CsTaAs$_{2}$O$_{8}$ (space group C2/m, no. 12) ((010)-plane biaxial strain: +0.5%) was studied in HSE06, where its theoretical smallest direct gap equals 5.095 eV, its ΔE vs. the undeformed cell equals -0.045 meV/atom and its average in-plane stress (tensile positive) equals 0.215 GPa.
Within HSE06, Hg3ZnSe2Te2 (space group Pmm2) is found to have a theoretical smallest direct gap of 0.186 eV.
Within r2SCAN, Ga6As3P2Sb (space group Cm) (+3% uniaxial strain along [001]) is found to have a theoretical smallest direct gap of 0.484 eV.
BaMgF$_{4}$ (space group Cmcm, no. 63) was studied in HSE06, where its theoretical smallest direct gap equals 9.452 eV. When BaMgF4 (Cmc21) is measured, the optical gap is 9.5 eV (absorption onset from transmission and excitation spectra).